With PBE+D3(BJ), we obtain for ordered W$_{0.5}$Mo$_{0.5}$Se$_2$ (P-6m2, no. 187) (-1.5% biaxial strain in the (0001) plane) a cell volume per atom of 19.3 Å³/atom.
With DFT (PBE), we obtain for Li8PbGeO8 (Amm2) a cell volume per atom of 10.6 Å³/atom.
Calculations on rhombohedral BaTiO3 (R3m) (+0.8% uniaxial strain along [0001]) with DFT (PBE) yield a cell volume per atom of 13.6 Å³/atom. When unstrained BaTiO3 (R3m) is measured, the volume is 12.84 Å³/atom (diffraction).
Calculations on strontium magnesium tungstate (Fm-3m, no. 225) with PET-MAD-S 1.6 (machine-learned potential) yield a cell volume per atom of 12.4 Å³/atom.
Calculations on VLuO$_3$ (Imma, no. 74) with DFT (PBEsol) yield a cell volume per atom of 11.0 Å³/atom.
With DFT (PBEsol), we obtain for Co2PdFe (P21/m) (-0.75% biaxial strain in the (001) plane) a cell volume per atom of 11.8 Å³/atom.
With DFT-LDA, we obtain for GaAl$_3$PAs$_3$ (Pmm2, no. 25) a cell volume per atom of 21.7 Å³/atom.
With r2SCAN meta-GGA, we obtain for simple cubic elemental tin a cell volume per atom of 28.6 Å³/atom. In the lab, Sn (I41/amd) shows a volume of 27.05 Å³/atom (diffraction).
With DFT (PBEsol), we obtain for copper(II) oxide (Cmc2$_1$, no. 36) a cell volume per atom of 11.1 Å³/atom. Measurements on CuO (C2/c) find a volume of 10.13 Å³/atom (diffraction).
Calculations on double perovskite BiNaCs$_2$I$_6$ (-1.5% biaxial strain in the (111) plane) with r2SCAN meta-GGA yield a cell volume per atom of 46.5 Å³/atom.
With DFT (PBEsol), we obtain for Co$_5$Re$_3$ (Pmm2, no. 25) a cell volume per atom of 12.0 Å³/atom.
Calculations on Nb2WMoS8 (Pmm2) (+2% biaxial strain in the (010) plane) with r2SCAN+D3(BJ) yield a cell volume per atom of 19.4 Å³/atom.